Calculated properties

[GGA-PBE] tetragonal Co₂OS (space group P4̄m2, no. 115), non-spin-polarized: density of states within about 0.4 eV of the Fermi level = 1.248 states/eV per atom, energy relative to the ferromagnetic start = 21.76 meV per Co atom
[GGA-PBEsol] pyrargyrite Ag3SbS3 (space group R3c), -0.8% biaxial strain in the (0001) plane: lattice constant a = 10.55 Å, lattice constant c = 9.244 Å, density = 6.052 g/cm³, mean distance to the nearest neighbour = 2.416 Å, shortest distance from Sb to its first shell of neighbours = 2.504 Å, longest distance from Sb to its first shell of neighbours = 2.504 Å; vs measured: unstrained Ag3SbS3 (R3c): a = 11.058 Å (X-ray diffraction); unstrained Ag3SbS3 (pyrargyrite, R3c): density 5.8 g/cm³ (specific gravity)
[PET-OMat-S (machine-learned potential)] GeSi2C3 (space group I-4m2), on the lattice of PbSi2C3: bulk modulus = 96 GPa
[rev-vdW-DF2] hexagonal WSnSe₄ (space group P6̄m2, no. 187), (0001) biaxial strain, ε = -2.4%: density of states within about 0.2 eV of the Fermi level = 0.434 states/eV per atom, mean in-plane stress, positive in tension = -1.394 GPa
[GGA-PBE] trigonal Nb₃VC₂ (space group P3m1, no. 156), [11̄00], [112̄0] shear strain component = +1.5%: mean distance to the nearest neighbour = 2.135 Å, shortest distance from Nb to its first shell of neighbours = 2.171 Å, longest distance from Nb to its first shell of neighbours = 2.205 Å
[PBE+D3(BJ)] hexagonal NbWS₂Se₂ (space group P6̄m2, no. 187), -1.5% uniaxial deformation along [0001]: volume = 18.9 Å³/atom
[GGA-PBE] monoclinic HfPtPd₂Ge₂ (space group P2/m, no. 10), [100], [010] shear strain component = +2.4%: density of states within about 0.4 eV of the Fermi level = 0.557 states/eV per atom, energy relative to the unstrained cell = 1.113 meV/atom, shear stress = 0.897 GPa
[r2SCAN+rVV10] dyscrasite (Ag₃Sb) (space group Pmm2, no. 25), +2% axial strain along [001] at fixed cross-section: density of states within about 0.2 eV of the Fermi level = 0.274 states/eV per atom, mean Fermi velocity = 9.468 10⁵ m/s, energy relative to the unstrained cell = 2.402 meV/atom, uniaxial stress, positive in tension = 2.008 GPa
[RPBE] zinc-blende NbN: volume = 13.7 Å³/atom; vs measured: NbN (Fm-3m): volume 10.57 Å³/atom (diffraction)
[PET-OMAD-S (machine-learned potential)] monoclinic ordered PbGe₀.₅Si₂.₅ (space group Cm, no. 8), -2% uniaxial deformation along [010]: volume = 24.4 Å³/atom
[PBE+D3(BJ)] demicheleite-(Br) (BiSBr) (space group Pnma), +3% biaxial strain in the (100) plane, other dimensions held: calculated smallest direct gap = 1.894 eV; vs measured: BiSBr (Pnma): smallest direct gap 2.03 eV (film, photothermal deflection spectroscopy)
[DFT-LDA] rhombohedral MnZnTe₂ (space group R3m, no. 160) (remark: not the ground state): volume = 27.8 Å³/atom
[GGA-PBEsol] chalcopyrite LiInSe₂: mean electron effective mass = 0.20 m_e
[GGA-PBE] tetragonal Pb₂SnTiO₆ (space group I4/m, no. 87), (100) biaxial strain, ε = +2%: calculated band gap = 2.01 eV
[PET-MAD-S 1.6 (machine-learned potential)] rhombohedral V₂CSi (space group R3̄m, no. 166): elastic constant C44 = 109.0 GPa, Poisson's ratio (Hill average) = 0.251, longitudinal speed of sound in a polycrystal = 7.837 km/s, transverse speed of sound in a polycrystal = 4.520 km/s, elastic Debye temperature = 664.6 K
[GGA-PBEsol] tetragonal PtMnSb (space group I4̄m2, no. 119) (remark: not the ground state): net magnetic moment = 0.00 μB/atom; vs measured: PtMnSb (F-43m): saturation moment per atom 1.32 μB (ground state)
[GGA-PBEsol] orthorhombic TiNbGe₄ (space group F222, no. 22), under 5 GPa pressure: calculated band gap = 0.00 eV
[GGA-PBE] MoPt (space group P-6m2), on the lattice of MoRu: density of states within about 0.2 eV of the Fermi level = 0.738 states/eV per atom, mean Fermi velocity = 5.806 10⁵ m/s
[PBE+D3(BJ)] monoclinic H₂CdGeO₄ (space group Pm, no. 6), under biaxial strain of -3% in the (001) plane, other dimensions fixed: hole mass (harmonic mean over directions) = 1.443 m_e
[GGA-PBEsol] monoclinic TaWMo₆ (space group Pm, no. 6), (001) biaxial strain, ε = -1%: lattice constant a = 2.705 Å, lattice constant b = 4.414 Å, lattice constant c = 10.42 Å, density = 12.60 g/cm³, mean distance to the nearest neighbour = 2.704 Å, shortest distance from Ta to its first shell of neighbours = 2.705 Å
[GLLB-SC] LiC (space group Immm), +2% biaxial strain in the (001) plane (remark: doubtful): hole mass (harmonic mean over directions) = 2.459 m_e
[PET-OMAD-S+D3(BJ) (machine-learned potential)] monoclinic Na₂CO₃, (010) biaxial strain, ε = +2%: energy relative to the unstrained cell = 2.596 meV/atom, mean in-plane stress, positive in tension = 1.766 GPa
[GGA-PBEsol] Sr2SnZrO6 (space group I4/m), on the lattice of Sr2SnTiO6: calculated smallest direct gap = 4.720 eV
[RPBE] wurtzite GaN: static dielectric constant = 11.3; vs measured: static permittivity 8.9 (wurtzite, 298 K)